DFT results

LiSiNO in Pca2$_{1}$, -3.6% [010] uniaxial strain
functional: DFT-PBE
hole effective mass (harmonic mean over directions): 2.319 m₀
E(ε) − E(0): 6.536 meV per atom
longitudinal stress in uniaxial tension (+) or compression (−): -5.870 GPa

Y2HfGeO7 in Cm
functional: DFT-PBE
electron band mass: 0.57 m₀

Zr5C2N3 in R-3m
functional: DFT-PBE
density of states N(E) averaged over approximately E$_{F}$ ± 0.2 eV: 0.249 states/eV per atom

PdCd$_{3}$ in Pm$\bar{3}$m
functional: DFT-PBE
remark: doubtful
density of states N(E) averaged over approximately E$_{F}$ ± 0.2 eV: 0.324 states/eV per atom

WN in P6$_{3}$/mmc, +0.75% [1$\bar{1}$00] uniaxial strain
functional: DFT-PBE
density of states N(E) averaged over approximately E$_{F}$ ± 0.2 eV: 0.324 states/eV per atom
E(ε) − E(0): 0.867 meV per atom
longitudinal stress in uniaxial tension (+) or compression (−): 3.983 GPa

CdC$_{6}$ in P6/mmm, at p = 6 GPa
functional: GFN1-xTB (tight binding)
average volume per atom: 13.6 Å³/atom

Fe$_{2}$Co$_{3}$Ni$_{3}$ in P4mm, +0.5% [001] uniaxial strain
functional: DFT-PBEsol
average volume per atom: 10.6 Å³/atom

CuBiO$_{2}$ in P3m1, at p = 16 GPa
functional: DFT-PBE
a: 3.754 Å
c-axis length: 4.631 Å
ρ: 8.948 g/cc
longest Cu bond length in the first coordination shell: 2.193 Å
dilatation ΔV/V: -15.60 %

PdNi$_{3}$SiGe$_{3}$ in Pm
functional: PET-OMat-S (machine-learned potential)
remark: without LO-TO splitting
highest optical phonon frequency at Γ: 373 cm⁻¹

GaAlAsSb in P3m1, +0.8% equibiaxial strain in (0001)
functional: DFT-PBE
lowest optical-branch frequency at the BZ center (negative for an imaginary mode): 50.69 cm⁻¹

ordered Cd$_{0.75}$Zn$_{0.25}$Se in Pc
functional: HSE06@PBE
computed energy gap: 1.51 eV

Hf$_{3}$ScTi$_{4}$Si$_{8}$ in Pm
functional: PET-OMat-S (machine-learned potential)
average volume per atom: 16.2 Å³/atom

GeSb$_{2}$S$_{4}$ in R3m
functional: DFT-PBE
computed energy gap: 0.19 eV

ZB InAs, +2.4% equibiaxial strain in (111)
functional: DFT-PBE
remark: without LO-TO splitting
highest optical phonon frequency at Γ: 198 cm⁻¹
observed: unstrained InAs (zinc blende, F-43m): highest zone-centre phonon = 218.7 cm⁻¹ (300 K, micro-Raman backscattering)

PtPd3Si4 in Pm, +2.4% biaxial strain in the (010) plane
functional: DFT-r2SCAN
average volume per atom: 15.1 Å³/atom

CdSeO$_{3}$ in Pnma
functional: DFT-HSE06
computed minimum direct band gap: 4.901 eV

YMn6Sn4Ge2 in P6/mmm
functional: DFT-PBEsol
density of states N(E) averaged over approximately E$_{F}$ ± 0.4 eV: 0.584 states/eV per atom
spin polarization around the Fermi energy: -10.77 %
max. atomic spin moment m$_{s}$: 2.188 μB
observed: ordered moment = 2.19 μB (hexagonal, Ge on 2c, single crystal, for Mn, 1.5 K, single-crystal neutron diffraction)

Sr2HfSnO6 in Fm-3m
functional: DFT-PBE
computed energy gap: 3.78 eV

Co in Fd$\bar{3}$m
functional: DFT (LDA)
density of states N(E) averaged over approximately E$_{F}$ ± 0.2 eV: 1.560 states/eV per atom
spin polarization around the Fermi energy: -58.82 %
max. atomic spin moment m$_{s}$: 1.649 μB
observed: Co (P63/mmc): ordered moment = 1.71 μB (powder, for Co)

A7 Sb, +1% [11$\bar{2}$0] uniaxial strain
functional: DFT-PBE
a: 4.377 Å
c-axis length: 11.45 Å
ρ: 6.343 g/cc
average distance from each atom to its closest neighbor: 2.949 Å
smallest first-neighbour distance of antimony: 2.949 Å
longest Sb bond length in the first coordination shell: 2.963 Å
observed: unstrained Sb (A7, R-3m): a = 4.307, c = 11.273 Å (299 K), density = 6.62 g/cm³

ordered Cd$_{0.5}$Hg$_{0.5}$Te in P3m1, +1% equibiaxial strain in (0001)
functional: Stillinger-Weber (force field)
lowest optical-branch frequency at the BZ center (negative for an imaginary mode): 45.23 cm⁻¹

In2B2N3As in Cm
functional: rev-vdW-DF2
ΔE$_{f}$: 0.04 eV atom⁻¹

TiSiO$_{4}$ in F$\bar{4}$3m
functional: PW91
average volume per atom: 21.0 Å³/atom

ordered Sn$_{0.25}$Ge$_{0.75}$C in R$\bar{3}$m
functional: PBE0+D3(BJ)-ATM
remark: doubtful: it includes the strain energy of another functional's geometry
total energy with respect to the Pm-ordered phase: 25.08 meV per atom

MgCdZn$_{4}$O$_{6}$ in P3m1
functional: MACE-MPA-0 (machine-learned potential)
elastic stiffness constant C$_{44}$: 28.06 GPa

Ga$_{3}$PAs$_{2}$ in Cm, +2.4% [001] uniaxial strain
functional: SevenNet-l3i5 (machine-learned potential)
E(ε) − E(0): 3.127 meV per atom
longitudinal stress in uniaxial tension (+) or compression (−): 1.881 GPa

InGaS$_{3}$ in P6$_{3}$/mmc
functional: DFT-HSE06
computed energy gap: 0.90 eV
observed: InGaS3 (P61): band gap = 2.73 eV (imaging spectroscopic ellipsometry)

InVGe$_{2}$ in R3m
functional: DFT-r2SCAN
remark: doubtful: it includes the strain energy of another functional's geometry
ΔE$_{f}$: 0.33 eV atom⁻¹

CuGaSeTe in I2$_{1}$2$_{1}$2$_{1}$
functional: DFT-r2SCAN
average volume per atom: 24.5 Å³/atom

wurtzite CdSe, -3% [0001] uniaxial strain
functional: DFT-PBEsol
average volume per atom: 27.7 Å³/atom
observed: unstrained CdSe (P63mc): volume = 28.05 Å³/atom (diffraction)

ZnSnO$_{3}$ in C2/m, -3% [001] uniaxial strain
functional: MACE-MPA-0 (machine-learned potential)
E(ε) − E(0): 3.800 meV per atom
longitudinal stress in uniaxial tension (+) or compression (−): -3.073 GPa

ZnAsS in Pnma
functional: DFT-r2SCAN
density of states N(E) averaged over approximately E$_{F}$ ± 0.4 eV: 0.172 states/eV per atom